DFT-PBE gives orthorhombic SnMoO4 (tin molybdenum oxide) [Cmmm] (ε_biax = +0.5% in the (001) plane) a N(E) within ~0.2 eV of E_F of 0.315 states/eV per atom, a spin polarization near the Fermi level of 87.48 %, a maximum local spin moment of 1.679 Bohr magnetons, a total energy per atom referenced to zero strain of 0.398 meV atom⁻¹ and an average in-plane stress (tensile positive) of 1.429 GPa.

DFT-r2SCAN predicts that orthorhombic ScTaO4 (scandium tantalum oxide) [Cmc21] has an a of 3.732 Å, a lattice parameter b of 15.66 Å, a cell length c of 5.220 Å, a ρ of 6.312 g cm⁻³, an average distance from each atom to its closest neighbor of 1.957 Å and a minimum distance from Sc to its nearest neighbors of 2.076 Å.

DFT-PBE gives monoclinic Mg3CdZn4O8 (magnesium cadmium zinc oxide) [Pm] (ε_biax = -1.5% in the (001) plane) a cell volume per atom of 12.6 Å^3/atom.

DFT-PBEsol gives tetragonal Pb2SnTiO6 (lead tin titanium oxide) [P4/mmm] an a of 4.006 Å, a cell length c of 7.962 Å, a ρ of 8.800 g cm⁻³ and an average distance from each atom to its closest neighbor of 2.132 Å.

DFT-PBE predicts that orthorhombic HfNiSi2 (hafnium nickel silicide) [Pmn21] (-1.5% [100] uniaxial strain) has a N(E) within ~0.2 eV of E_F of 0.280 states/eV per atom, a total energy per atom referenced to zero strain of 1.689 meV atom⁻¹ and a uniaxial stress (+ tensile, − compressive) of -2.518 GPa.

Measurements on GaAs (P63mc) find a highest zone-centre phonon of 267 cm⁻¹ (nanostructure, Raman scattering at room temperature). GFN1-xTB (tight binding) predicts that WZ GaAs (at 1 GPa) (remark: without LO-TO splitting) has an ω_max(Γ) of 224 1/cm.

rigid-ion Morse (force field) gives tetragonal TiSiO4 [I-4] an incompressibility of 109 GPa.

DFT-PBEsol gives Nb4AsP3 [C2] a N(E) within ~0.2 eV of E_F of 0.116 states/eV per atom.

DFT-r2SCAN gives Y2Lu5GaN8 [P4/mmm] a lowest optical phonon frequency at Γ (imaginary shown as negative) of -222.1 1/cm.

Experiment gives ZrO2 (P21/c) a volume of 11.72 Å³/atom (diffraction). SevenNet-l3i5 (machine-learned potential) predicts that anatase-type ZrO2 has a cell volume per atom of 14.9 Å^3/atom.

DFT-r2SCAN gives orthorhombic Pb3HfTi2O9 (lead hafnium titanium oxide) [Pmm2] (remark: doubtful) an effective mass of electrons of 1.24 m_e.

DFT-HSE06 gives rhombohedral ordered Sn0.5Ge0.5Te [R-3m] a calculated E_g (direct) of 0.368 eV.